xenotime YPO₄, carbon on the oxygen site (CO)
functional: r2SCAN with HSE06 band edges
remark: further charges may be stable
trap level Et − Ev (+4/+2): 1.21 eV
trap depth Ec − Et (+4/+2): 6.61 eV

InS (Pnnm, #58), chlorine on the sulfur site (ClS), in the growth regime where the defect forms most readily
functional: r2SCAN with HSE06 band edges
formation energy in the -1 charge state with the Fermi level at the valence band maximum: 3.07 eV

thenardite-type Ag₂SO₄
functional: GW (G0W0 from r2SCAN)
computed bandgap: 4.07 eV
experimental value: band gap 3.86 eV (orthorhombic, powder, 300 K, UV-vis-NIR diffuse reflectance)

Nb₂PdS₆ (C2/m, #12)
functional: HSE06 with spin–orbit coupling
600 K thermoelectric power (TEP) without doping: -4 μV K⁻¹

Y₂Ir₂Si (C2/c, #15)
functional: DFT (r2SCAN)
EFG tensor eigenvalue Vzz for Ir: 35.1 ×10²¹ V/m²
electric field gradient asymmetry η at the iridium nucleus: 0.94
magnitude of e²qQ/h at the Ir site: 693 MHz
highest NQR transition frequency for Ir: 395 MHz

AgIrF₇ (Pnma, #62)
functional: r2SCAN shifted to the HSE06 gap
index of refraction n for 589 nm light: 2.97

Co₃Ni₂ (R3̄m, #166)
functional: r2SCAN with spin–orbit coupling
magnetic anisotropy field HK: 1.0 T

Rb₈Br₃Cl₄ (C2/m, #12)
functional: r2SCAN+rVV10 shifted to the HSE06 gap
refractive index at 589 nm in a direction 18° from the a axis: 1.30
refractive index n along [010] at λ = 589 nm: 1.34
refractive index at 27° from [001] at a wavelength of 589 nm: 1.56

SrRhIr (Imma)
functional: DFT (r2SCAN)
EFG tensor eigenvalue Vzz for Rh: -4.36 ×10²¹ V/m²

Ca₅Au₂Sn (I4/mcm, #140)
functional: DFT (r2SCAN)
EFG tensor eigenvalue Vzz for Au: -12.3 ×10²¹ V/m²
electric field gradient asymmetry η at the gold nucleus: 0.22
magnitude of e²qQ/h at the Au site: 162 MHz
highest NQR transition frequency for Au: 81.8 MHz

ordered In₄.₅Ga₀.₅Bi (P4/mmm, #123)
functional: DFT (r2SCAN)
ΔE_hull: 90 meV per atom

TiMnSb (Pnma, #62)
functional: r2SCAN with spin–orbit coupling
MAE per unit volume: 0.026 MJ/m³
magnetic anisotropy ΔE: 0.0091 meV per magnetic atom
magnetic anisotropy field HK: 0.16 T
magnetic hardness parameter √(K/(μ₀M_s²)): 0.43
theoretical maximum energy product: 34 kJ/m³

Pd₂PtAu (P4/mmm, #123)
functional: DFT (r2SCAN)
A^U: 0.69

Zn4P6N12Te (I-43m), at 300 K
functional: DFT (r2SCAN)
lattice thermal conductivity at a grain size of 100 nm: 6.4 W/m-K

Hf₂CuGe₄ (Cmcm, #63)
functional: r2SCAN with spin–orbit coupling
remark: The undoped crystal's own electrons and holes change the coefficient by 10 μV/K or more up to 10²¹ per cm³ at 300 K, up to 10²¹ at 600 K and up to 10²¹ at 900 K, and the second set's often at heavier doping and lower temperature too. Those values hang on the overlap, and on giving electrons and holes the same relaxation time
Sc (undoped, 300 K): 5 μV K⁻¹
Sc (undoped, 600 K): 7 μV K⁻¹
Sc (undoped, 900 K): 7 μV K⁻¹

Y₂NiAuAl₆ (P4mm, #99), 197Au Mössbauer spectrum
functional: DFT (r2SCAN)
nuclear quadrupole splitting of Au: 0.09 mm/s
EFG tensor eigenvalue Vzz for Au: 0.86 ×10²¹ V/m²
electric field gradient asymmetry η at the gold nucleus: 0.00

CoIrAsO₆ (P3̄1c, #163)
functional: r2SCAN+U
EFG tensor eigenvalue Vzz for Ir: 3.50 ×10²¹ V/m²
electric field gradient asymmetry η at the iridium nucleus: 0.00

YCuTe₂ (P3m1, #156), yttrium-on-copper antisite (YCu)
functional: hybrid DFT (HSE06)
remark: further charges may be stable
trap level Et − Ev (+2/+1): 0.60 eV
trap depth Ec − Et (+2/+1): 0.53 eV

FeCo₃Pt (P2₁/m, #11)
functional: r2SCAN with spin–orbit coupling
MAE per unit volume: 2.73 MJ/m³
magnetic anisotropy ΔE: 0.26 meV per magnetic atom
magnetic anisotropy field HK: 4.0 T
magnetic hardness parameter √(K/(μ₀M_s²)): 1.08
theoretical maximum energy product: 587 kJ/m³

K₃O (R3̄, #148)
functional: r2SCAN+rVV10
shortest K–O bond length: 2.61 Å

BiMnWO₆ (Cc, #9)
functional: r2SCAN+U
r.m.s. amplitude of vibration of bismuth parallel to the a axis at 298 K: 0.094 Å
√⟨u_b²⟩ of Bi at 298 K: 0.088 Å
square root of the c-axis mean-square displacement (MSD) of Bi at 298 K: 0.082 Å
r.m.s. amplitude of vibration of manganese parallel to the a axis at 298 K: 0.066 Å
√⟨u_b²⟩ of Mn at 298 K: 0.070 Å
square root of the c-axis mean-square displacement (MSD) of Mn at 298 K: 0.089 Å

Lu4Hf3O12 (P-1), Nb on Hf's site, site 1a at 0 0 0
functional: r2SCAN with HSE06 band edges
ZPL position for hole capture by a center of charge 0: 4.17 eV
lattice relaxation energy for hole capture by the 0 charge state: 1.07 eV
mean phonon energy ħω for hole capture at q = 0: 71 meV
lower limit on the Huang–Rhys factor for hole capture by a center of charge 0: 15.0
classical NMP hole-capture barrier (initial charge state 0): 2.24 eV
PL peak position for radiative hole capture by the 0 charge state: 3.10 eV

BaIrCuGa₂ (P4/mmm, #123)
functional: DFT (r2SCAN)
EFG tensor eigenvalue Vzz for Ir: -5.42 ×10²¹ V/m²
electric field gradient asymmetry η at the iridium nucleus: 0.00

anatase TiO₂ (I4₁/amd, #141), chlorine on the oxygen site (ClO), in the growth regime where the defect forms most readily
functional: r2SCAN with HSE06 band edges
remark: further charges may be stable
formation energy in the +1 charge state with the Fermi level at the valence band maximum: -1.75 eV

Sr2RhTaO6 (I4/m), Rh on Sr's site
functional: r2SCAN with HSE06 band edges
trap depth Ec − Et (0/-1): 0.86 eV
trap depth Ec − Et (-1/-2): 0.25 eV

21H-SiC, holes
functional: HSE06 with spin–orbit coupling
Seebeck coefficient S at T = 300 K and doping concentration 1e+18 cm⁻³: 586 μV K⁻¹
Seebeck coefficient S at T = 300 K and doping concentration 1e+19 cm⁻³: 389 μV K⁻¹
Seebeck coefficient S at T = 300 K and doping concentration 1e+20 cm⁻³: 209 μV K⁻¹
Seebeck coefficient S at T = 300 K and doping concentration 1e+21 cm⁻³: 77 μV K⁻¹

RhIrPdPt (R3m)
functional: DFT (r2SCAN)
EFG tensor eigenvalue Vzz for Ir: 6.91 ×10²¹ V/m²
electric field gradient asymmetry η at the iridium nucleus: 0.00
magnitude of e²qQ/h at the Ir site: 136 MHz
highest NQR transition frequency for Ir: 68.2 MHz

ZnSnSb₂ (100) on a HgCdTe₂ (001) [zincblende (100)] substrate
functional: r2SCAN+rVV10
interfacial work of separation: 0.93 J/m2
dipole at the interface: -0.33 eV

amorphous Ti0.8Al0.2O1.9 on 4H-SiC
functional: r2SCAN with hybrid band edges
remark: a learned potential made the glass; this method missed its lab check
hole barrier height: 2.13 eV

Sn(NH₂)₂F₂ (C2/m, #12), evaluated at temperature T = 300 K
functional: r2SCAN+rVV10
κph: 7.5 W/m-K
lattice thermal conductivity at a grain size of 100 nm: 5.6 W/m-K
lattice thermal diffusivity: 3.2 mm²/s
heat-capacity-weighted relative anharmonic linewidth (% of phonon frequency): 2.0

tin-oxygen glass (33.3 at.% Sn and 66.7 at.% O), manganese on the tin site (MnSn), mean over sites, Fermi level at the valence band's top, against δ-Mn and grey Sn
functional: DFT (r2SCAN)
remark: the same calculation in HSE06 failed its lab check; a learned potential made the glass
E_f (q = 0): -0.23 eV
E_f (q = -1): 1.48 eV

Pd₄PtAu₃ (I4/mmm, #139)
functional: DFT (r2SCAN)
EFG tensor eigenvalue Vzz for Pt: 5.99 ×10²¹ V/m²
electric field gradient asymmetry η at the platinum nucleus: 0.00